First-principles data

CdHg<sub>2</sub>S<sub>3</sub> (Imm2); MACE-MPA-0 (machine-learned potential); mean atomic volume: 26.9 Å³ per atom
B1 zirconium mononitride, [001] axis strained uniaxially by +1.5%; PBEsol; mean atomic volume: 11.9 Å³ per atom [lab value: unstrained ZrN (Fm-3m): volume = 11.99 Å³/atom (diffraction)]
Sr<sub>2</sub>IrNiO<sub>6</sub> (I4/m), at 16 GPa; PBE (remark: doubtful); mean atomic volume: 11.3 Å³ per atom
Sn<sub>4</sub>S<sub>7</sub>Se (R3m), [11-20] axis strained uniaxially by -1.2%; PBEsol; mean atomic volume: 23.4 Å³ per atom
Pb<sub>3</sub>ZrTi<sub>2</sub>O<sub>9</sub> (P-3m1); SevenNet-l3i5 (machine-learned potential); mean atomic volume: 13.5 Å³ per atom
stannite CZGSe (I-42m); PBE+D3; mean atomic volume: 22.1 Å³ per atom [lab value: volume = 21.73 Å³/atom (diffraction)]
CrTaNb<sub>2</sub>N<sub>4</sub> (R-3m); MACE-MPA-0 (machine-learned potential); mean atomic volume: 10.3 Å³ per atom
WMo<sub>7</sub>N<sub>8</sub> (P2/m), [100] axis strained uniaxially by +1%; PBE; mean atomic volume: 10.2 Å³ per atom
FeNi3B3 (Cc), -1.6% biaxial strain in the (001) plane; PBE; mean atomic volume: 8.4 Å³ per atom
Ga<sub>2</sub>AlN<sub>3</sub> (P6<sub>3</sub>mc); PBEsol; mean atomic volume: 11.1 Å³ per atom
IrPtGeSi (Pm), under biaxial strain of +1% in the (010) plane; PBE; mean atomic volume: 15.8 Å³ per atom
C49 TiSi2 (Cmcm), +1% biaxial strain in the (010) plane; PBE; mean atomic volume: 14.5 Å³ per atom [lab value: unstrained TiSi2 (Fddd): volume = 14.14 Å³/atom (diffraction)]
GaAuSb (P4/nmm); MACE-MPA-0 (machine-learned potential); mean atomic volume: 24.3 Å³ per atom
wurtzite beryllium sulphide; MACE-MPA-0 (machine-learned potential); mean atomic volume: 14.7 Å³ per atom
CoNiSnSi (P4mm), under biaxial strain of -1% in the (001) plane; PET-OMat-S (machine-learned potential); mean atomic volume: 14.0 Å³ per atom
In2Ga5N7 (I-4m2), -1.6% biaxial strain in the (001) plane; SevenNet-0+D3(BJ) (machine-learned potential); mean atomic volume: 12.4 Å³ per atom
rock-salt TiN (Fm-3m), -1% uniaxial strain along [001]; MEAM (force field); mean atomic volume: 9.5 Å³ per atom [lab value: unstrained TiN (Fm-3m): volume = 9.49 Å³/atom (diffraction)]
Sc<sub>3</sub>Al<sub>2</sub>N<sub>5</sub> (R-3m); PET-OMat-S+D3(BJ) (machine-learned potential); mean atomic volume: 10.0 Å³ per atom
VTaC<sub>2</sub> (P4/mmm); PBE; mean atomic volume: 10.3 Å³ per atom
rutile germania, under biaxial strain of -1% in the (001) plane; rigid-ion Morse (force field); mean atomic volume: 9.3 Å³ per atom [lab value: unstrained GeO2 (P42/mnm): volume = 9.20 Å³/atom (diffraction)]
Sb<sub>2</sub>V<sub>2</sub>P<sub>3</sub>Cl<sub>3</sub> (Pmm2); PBEsol; mean atomic volume: 21.5 Å³ per atom
berlinite (aluminium phosphate) (P3<sub>1</sub>21), under biaxial strain of -1.6% in the (11-20) plane; r2SCAN; mean atomic volume: 12.6 Å³ per atom [lab value: unstrained AlPO4 (P3221): volume = 12.88 Å³/atom (298 K, diffraction)]
GeSb<sub>2</sub>S<sub>4</sub> (R3m), [11-20] axis strained uniaxially by +3%; rev-vdW-DF2; mean atomic volume: 23.4 Å³ per atom
Na3In (I4/mmm), at 4 GPa; PBE; mean atomic volume: 24.8 Å³ per atom